akimotoite (magnesium metasilicate), (0001) surface, film thickness 13.7 Å by HSE06@PBE → electron affinity 0.91 eV
Cd5STe4 (space group #160), (11-20) surface, film thickness 9.2 Å by PBE → electron affinity 4.07 eV
4H-lead diiodide, two-dimensional crystal, 1-layer-thick film by PBE0@PBE → electron affinity 3.27 eV
SiSn (space group #51), (001) surface, H-passivated thin film, t = 12.1 Å by PBEsol → electron affinity 4.11 eV
zinc-blende ZnSe (space group F-43m), (110) surface, 6.0 Å film by PBEsol+D3(BJ) → electron affinity 3.67 eV; vs experiment: electron affinity = 4.12 eV ((110) face, photoemission ionisation energy minus band gap)
MgCdZn2O4 (space group #156), (11-20) surface, film thickness 6.6 Å by LDA → electron affinity 4.43 eV
CdZn3O4 (space group P3m1), (11-20) surface, 8.2 Å film by r²SCAN → electron affinity 4.73 eV
WMoSe4 (space group #51), two-dimensional crystal, number of layers: 2 by PBE+D3(BJ) → electron affinity 3.89 eV